DFT results

compound & symmetry & case & functional & remark & result & experiment \\
\hline
K$_4$SbTaO$_6$ & P3, #143 & -3% axial strain in the [0001] direction & r2SCAN & - & theoretical minimum vertical band gap 3.716 eV & - \\
In$_2$AlSb$_3$ & P3m1, #156 & - & PBE & - & cell volume per atom 34.3 Å³ per atom & - \\
Pb$_2$BiVO$_6$ & P4/mmm, #123 & - & MACE-MPA-0 (machine-learned potential) & not the ground state & cell volume per atom 14.8 Å³ per atom & Pb2BiVO6 (Pc): volume = 16.36 Å³/atom (diffraction) \\
CoCu3 & Cmmm & - & PBEsol & - & cell volume per atom 11.2 Å³ per atom & - \\
NbN & P63mc & - & r2SCAN & - & average DOS within approximately ±0.2 eV of the Fermi level 0.261 states/eV per atom; mean magnitude of the group velocity on the Fermi surface 3.340 10⁵ m/s & - \\
rock-salt vanadium(IV) carbide & Fm-3m, #225 & - & LDA (VWN) & - & average DOS within approximately ±0.2 eV of the Fermi level 0.566 states/eV per atom; mean magnitude of the group velocity on the Fermi surface 4.675 10⁵ m/s & - \\
CaGe2 & I4/mmm & - & PBEsol & - & cell volume per atom 21.4 Å³ per atom & - \\
lithium scandium tetrafluoride & R-3m, #166 & - & LDA & - & cell volume per atom 10.4 Å³ per atom & - \\
Co7Ir3 & P3m1 & - & r2SCAN & doubtful: it includes the strain energy of another functional's geometry & heat of formation 0.03 eV per atom & - \\
RuNiAl$_2$ & P4/mmm, #123 & - & TPSS & - & average DOS within approximately ±0.2 eV of the Fermi level 0.344 states/eV per atom; mean magnitude of the group velocity on the Fermi surface 5.358 10⁵ m/s & - \\
Hf$_3$AlC$_2$ MAX phase & P6$_3$/mmc, #194 & - & MACE-MPA-0 (machine-learned potential) & - & bulk modulus B 176 GPa & - \\
ordered Pt$_2$In$_{0.5}$Ga$_{0.5}$ & P-6m2, #187 & at the lattice parameters of Ni$_4$InGa & LDA & - & ⟨d$_{NN}$⟩ 2.394 Å; mean first-shell distance at the Pt site 2.603 Å & - \\
Au$_2$O$_2$Se & I4/mmm, #139 & - & MACE-MPA-0 (machine-learned potential) & - & cell volume per atom 13.9 Å³ per atom & - \\
Ga$_6$Te$_3$Se$_2$S & - & 2D slab & LDA & - & theoretical bandgap energy 1.38 eV & - \\
Si$_2$CGe & Cm, #8 & - & PBE & doubtful: the k-mesh, or the interpolation on it, may be too coarse & average DOS within approximately ±0.2 eV of the Fermi level 0.135 states/eV per atom & - \\
InGaS$_3$ & R3c, #161 & -1.5% biaxial strain parallel to (0001) & PBEsol & - & strain energy 5.051 meV per atom; average of the two in-plane principal stresses (tension taken as positive) -2.768 GPa & - \\
LaGaGe & I4$_1$md, #109 & - & AM05 & - & theoretical bandgap energy 0.00 eV & - \\
Tl4Ga4SSe7 & P3m1 & - & r2SCAN+D3(BJ) & - & heat of formation -0.42 eV per atom & - \\
Mg2TiGeO6 & R3 & +1.5% biaxial strain in the (0001) plane & MACE-MPA-0 (machine-learned potential) & - & cell volume per atom 10.6 Å³ per atom & - \\
ordered Hf$_{0.5}$Zr$_{0.5}$O$_2$ & P-4m2, #115 & - & HSE06@PBE & - & theoretical bandgap energy 6.29 eV & - \\
Hf2ZrTiN4 & P2/m & - & PET-OMat-S (machine-learned potential) & - & heat of formation -1.79 eV per atom & - \\
Ba$_2$AuVO$_6$ & I4/mmm, #139 & - & r2SCAN & - & maximum site-projected spin moment 0.020 Bohr magnetons & - \\
Fe$_3$Pd & C2/m, #12 & - & EAM (force field) & - & arithmetic mean of the Voigt and Reuss shear moduli 44.57 GPa; Young's modulus (Voigt–Reuss–Hill average) 121.2 GPa; polycrystalline Poisson's ratio ν (Hill average) 0.359; speed of sound (longitudinal, polycrystalline) 4.742 km s⁻¹; polycrystalline transverse sound velocity 2.223 km s⁻¹; Debye temperature derived from elastic moduli 320.1 K & - \\
SrPdZnGe$_2$ & I-4m2, #119 & -1.5% axial strain in the [100] direction & PBE & - & σ (uniaxial, tension positive) -1.539 GPa & - \\
Ti$_2$Ru$_4$RhAl$_3$ & P4mm, #99 & - & LAK & doubtful: it includes the strain energy of another functional's geometry & heat of formation -0.89 eV per atom & - \\
CsCl-type caesium fluoride & Pm-3m, #221 & - & PBEsol & - & average electronic part of the relative permittivity 2.749; long-wavelength index of refraction (isotropic average) 1.658; n$_e$ − n$_o$ 0.000 & CsF (Fm-3m): electronic permittivity = 2.2, refractive index = 1.48 (at 390 nm) \\
hexagonal indium mononitride & - & - & r2SCANh & - & theoretical minimum vertical band gap 0.676 eV & band gap = 0.7 eV (300 K, direct) \\
tetragonal caesium perrhenate & I4$_1$/amd, #141 & - & PBEsol & - & electron band mass 2.50 m_e & - \\
Cd$_4$SSe$_2$Te & Cm, #8 & - & PBE & - & minimum first-shell distance around Se 2.673 Å; longest Se bond length in the first coordination shell 2.703 Å & - \\
SrSiSb & R3, #146 & - & PET-OMAD-S (machine-learned potential) & - & cell volume per atom 29.2 Å³ per atom & - \\
TiCoGe & P-62m, #189 & - & PBEsol & - & cell volume per atom 13.3 Å³ per atom & - \\
ordered In$_{0.75}$Ga$_{0.25}$Se & P3m1, #156 & - & r2SCAN+D3(BJ) & - & electron band mass 0.11 m_e & - \\